Q: What does r2SCAN+U give for KHgUBr6 [P-31c]?
A: The largest sphere-integrated spin magnetic moment is 1.36 μ_B.

Q: What does r2SCAN+U give for Ra3Mn2O8 [R-3m, no. 166]?
A: The largest sphere-integrated spin magnetic moment is 1.53 μ_B.

Q: What does DFT (r2SCAN) give for MnCo5Zn6 [Immm, no. 71]?
A: The largest sphere-integrated spin magnetic moment is 3.57 μ_B.

Q: What does DFT (r2SCAN) give for CaRuF5 [P21/c]?
A: The largest sphere-integrated spin magnetic moment is 0.63 μ_B and the stabilization energy of the best altermagnetic state over the best competing magnetic state is -0.2 meV per magnetic atom.

Q: What does r2SCAN+U give for Ti4VO8 [P1]?
A: The largest sphere-integrated spin magnetic moment is 1.87 μ_B.

Task: estimate the DFT (r2SCAN) result for La2Mn2Si2C [C2/m].
Answer: largest sphere-integrated spin magnetic moment 2.44 μ_B

Task: estimate the DFT (r2SCAN) result for CrRh2Pt [I-4m2, no. 119].
Answer: largest sphere-integrated spin magnetic moment 2.86 μ_B

Task: estimate the DFT (r2SCAN) result for Co3PtAl4 [P4/mmm, no. 123].
Answer: largest sphere-integrated spin magnetic moment 0.88 μ_B

Q: What does r2SCAN+U give for Sr4Fe4O11 [Pnnm, no. 58]?
A: The largest sphere-integrated spin magnetic moment is 3.64 μ_B, the average spin splitting within 1 eV below the valence band maximum is 0.022 eV, the splitting between spin-up and spin-down bands averaged over the bottom 1 eV of empty states is 0.027 eV and the stabilization energy of the best altermagnetic state over the best competing magnetic state is 3.0 meV per magnetic atom.
In the lab, Sr4Fe4O11 (orthorhombic oxygen-vacancy-ordered perovskite, Cmmm) shows an ordered moment of 3.55 μB (powder, for Fe, neutron diffraction).

Task: estimate the DFT (r2SCAN) result for Fe3PdP2 [Pmc2_1, no. 26].
Answer: largest sphere-integrated spin magnetic moment 2.69 μ_B and stabilization energy of the best altermagnetic state over the best competing magnetic state -108 meV per magnetic atom

Q: What does r2SCAN+U give for Ni3VSb2(PO4)6 [R3, no. 146]?
A: The largest sphere-integrated spin magnetic moment is 1.75 μ_B.

Task: estimate the DFT (r2SCAN) result for Y2Cr4Al3C3 [C2/c].
Answer: largest sphere-integrated spin magnetic moment 1.54 μ_B and stabilization energy of the best altermagnetic state over the best competing magnetic state -25 meV per magnetic atom

Task: estimate the r2SCAN+U result for FeIn2TeO8 [Cmmm, no. 65].
Answer: largest sphere-integrated spin magnetic moment 3.39 μ_B

Task: estimate the DFT (r2SCAN) result for Sr2NiPd4As3 [P-4m2, no. 115].
Answer: largest sphere-integrated spin magnetic moment 0.84 μ_B

Q: What does DFT (r2SCAN) give for Cr2Ni5Ir2 [P-1, no. 2]?
A: The largest sphere-integrated spin magnetic moment is 2.45 μ_B.

Task: estimate the DFT (r2SCAN) result for CeMgTl [P-62m, no. 189].
Answer: largest sphere-integrated spin magnetic moment 1.09 μ_B